[r2SCAN meta-GGA] SnAu₅ (P-62m, No. 189): average volume per atom = 18 A^3/atom [experiment: SnAu5 (R32): volume 17.88 Å³/atom (diffraction)]
[DFT (PBE)] CsY2Te3 (P-3m1): average volume per atom = 36 A^3/atom
[r2SCAN meta-GGA] Ba₂TeO₅ (Pnma, No. 62), NM calculation: average volume per atom = 16 A^3/atom
[r2SCAN meta-GGA] W2CO2 (P-6m2): average volume per atom = 11 A^3/atom
[r2SCAN meta-GGA] Sr2MgH6 (P-3m1): average volume per atom = 12 A^3/atom
[r²SCAN+U] FeLi₃O₄ (Cmmm, No. 65): average volume per atom = 8 A^3/atom
[r²SCAN+D4] PtTeS (P31c, No. 159): average volume per atom = 24 A^3/atom
[r2SCAN meta-GGA] PaBaF₇ (P2₁/m, No. 11): average volume per atom = 16 A^3/atom
[r²SCAN+rVV10] FeB-type PtY: average volume per atom = 22 A^3/atom
[r2SCAN meta-GGA] Ni₃Sb₂Se₂ (R-3m, No. 166): average volume per atom = 19 A^3/atom
[r2SCAN meta-GGA] SmNiGa2 (Cmmm): average volume per atom = 18 A^3/atom
[DFT (PBE)] Y5CuPb3 (P63/mcm): average volume per atom = 27 A^3/atom
[r²SCAN+rVV10] SrAuN (C2/m): average volume per atom = 21 A^3/atom
[r²SCAN+rVV10] InLu₃Se₆ (Fdd2, No. 43): average volume per atom = 26 A^3/atom
[r2SCAN meta-GGA] MgTlCl₃ (Pnma, No. 62): average volume per atom = 26 A^3/atom
[DFT (PBE)] ScBaSi (P4/nmm, No. 129): average volume per atom = 29 A^3/atom
[r2SCAN meta-GGA] Ce₂N₂BrCl (P4mm, No. 99): average volume per atom = 20 A^3/atom
[r2SCAN meta-GGA] U₂Tl₂O₇ (Imma, No. 74): average volume per atom = 18 A^3/atom
[r²SCAN+rVV10] TaUO₅F (P-1, No. 2): average volume per atom = 14 A^3/atom
[r2SCAN meta-GGA] CoFeP₂ (Pmn2₁, No. 31): average volume per atom = 11 A^3/atom
[DFT (PBE)] Ir₆P (P4/mmm, No. 123): average volume per atom = 15 A^3/atom
[DFT (PBE)] Hf₂ScLiGe₂ (P-4m2, No. 115): average volume per atom = 19 A^3/atom
[r2SCAN meta-GGA] Al₇N₅ (P3m1, No. 156): average volume per atom = 12 A^3/atom
[r2SCAN meta-GGA] cubic elpasolite YKCs₂F₆: average volume per atom = 21 A^3/atom [experiment: volume 21.06 Å³/atom (diffraction)]
[r2SCAN meta-GGA] Zr₂Cs₂O₅ (C2/m, No. 12): average volume per atom = 21 A^3/atom
[optB86b-vdW] PtPbF₆ (R-3, No. 148): average volume per atom = 13 A^3/atom
[r2SCAN meta-GGA] PdMg₃Ge₄O₁₂ (P1, No. 1): average volume per atom = 10 A^3/atom
[r²SCAN+rVV10] beta-Ge3N4 (P63/m): average volume per atom = 12 A^3/atom
[r2SCAN meta-GGA] ThPt2Si2 (P4/nmm): average volume per atom = 18 A^3/atom
[r2SCAN meta-GGA] DyCuSi3 (I4mm): average volume per atom = 16 A^3/atom
[r²SCAN+rVV10] Mg₃BN₃ (P6₃/m, No. 176): average volume per atom = 10 A^3/atom [experiment: Mg3BN3 (P63/mmc): volume 12.46 Å³/atom (diffraction)]
[r2SCAN meta-GGA] chalcopyrite AgInS2 (I-42d): average volume per atom = 25 A^3/atom [experiment: volume 24.16 Å³/atom (diffraction)]